| Formula | Symmetry | System | Theory | Result | experimental value |
|---|---|---|---|---|---|
| CoGeF6 | R-3, no. 148 | - | PBEsol, harmonic | maximum phonon frequency (PBEsol) 647 cm-1; largest imaginary phonon frequency from PBEsol (shown as negative, 0 if none) 0 cm-1; lowest Γ-point optical phonon frequency (PBEsol, negative if imaginary) 123 cm-1 | - |
| DyLiSiO4 | Pnma, no. 62 | - | r2SCAN meta-GGA | ΔEf -3.27 eV per atom | - |
| TaK4Se4F | P-43m, no. 215 | gap: G0W0, wavelength: 589, thickness: 500 | r2SCAN meta-GGA | computed Kane energy parameter of the lowest vertical band-to-band transition 1.27 eV | - |
| CaMgSi | Pnma | - | r2SCAN meta-GGA | volume 22.8 A^3/atom | volume 22.93 Å³/atom (296 K, diffraction) |
| Pt8Si | I4/mmm | - | r2SCAN meta-GGA | magnetic moment per atom 0.00 μ_B/atom | - |
| LaCN2F | Cmcm, no. 63 | - | HSE06 hybrid DFT | electronic part of the relative permittivity (εel) 3.83; frequency of the lowest Γ-point optical mode 94 cm-1; maximum zone-center phonon frequency with LO-TO splitting 2252 cm-1 | - |
| BaLiBr3 | Cmcm, no. 63 | - | HSE06 hybrid DFT | computed band-gap energy 5.07 eV | - |
| NbTe4Br | C2/c, no. 15 | - | HSE06 hybrid DFT | computed direct band gap 0.87 eV | - |